Simulation summary

[HSEsol] rhombohedral Al₂MgTe₄ (R-3m, No. 166): calculated electronic band gap = 1.40 eV
[an optimally tuned hybrid with spin-orbit coupling] In3GaP4 (P-43m): calculated electronic band gap = 1.54 eV [lab value: In0.75Ga0.25P (P63mc): band gap = 1.6 eV (nanostructure, 10 K, photoluminescence assigned to band-to-band emission)]
[hybrid DFT (HSE06)] rhombohedral F₃O₄PSn₃ (R3, No. 146): calculated electronic band gap = 4.75 eV [lab value: band gap = 4.31 eV (powder, 295 K, diffuse reflectance)]
[DD-r²SCANH with spin-orbit coupling] orthorhombic AlLiPoTe (I2₁2₁2₁, No. 24): calculated electronic band gap = 2.60 eV
[hybrid DFT (HSE06)] monoclinic Lu₄O₄SeTe (P2/m, No. 10): calculated electronic band gap = 1.86 eV
[hybrid DFT (HSE06)] trigonal CaO₆SnTe (P312, No. 149): calculated electronic band gap = 4.58 eV
[hybrid DFT (HSE06)] trigonal Li₉N₈Ta₃ (P-3m1, No. 164): calculated electronic band gap = 1.89 eV
[r²SCAN+rVV10] monoclinic Cl₂MgO₂Sr₂ (P2₁/m, No. 11): calculated electronic band gap = 4.08 eV
[hybrid DFT (HSE06)] hexagonal tantalum(V) iodide (P6₃/mmc, No. 194): calculated electronic band gap = 2.21 eV
[hybrid DFT (HSE06)] TlBiO2Br (P4/mmm): calculated electronic band gap = 2.29 eV
[r²SCAN+U] tetragonal BrCl₄Cs₂Mn (P4/mmm, No. 123): calculated electronic band gap = 1.06 eV
[hybrid DFT (HSE06)] ScHS2 (Cmc21): calculated electronic band gap = 2.28 eV
[hybrid DFT (HSE06)] tetragonal Cl₂I₄K₂Pt (I4/mmm, No. 139): calculated electronic band gap = 1.19 eV
[hybrid DFT (HSE06)] HfZrI4 (P21/m): calculated electronic band gap = 0.67 eV
[r²SCAN+D4] trigonal bismuth thiochloride (P3m1, No. 156): calculated electronic band gap = 1.95 eV [lab value: BiSCl (SbSI type, Pnma): band gap = 1.89 eV]
[DFT (r2SCAN)] orthorhombic B₄LiRh₄Y (F222, No. 22): calculated electronic band gap = 0.00 eV